Calculations on LiNbO3-type ScFeO$_3$ with DFT-PBE yield a cell length a of 5.222 Å and a unit-cell edge length c of 14.06 Å. In experiments on it, a = 5.197, c = 13.936 Å (powder).

With DFT-PBEsol, we obtain for CsCl-type SmCd (Pm-3m) a magnetization M of 2.97 Bohr magnetons per atom. When it is measured, the saturation moment per atom is 0.025 μB (polycrystal, 77 K, magnetization).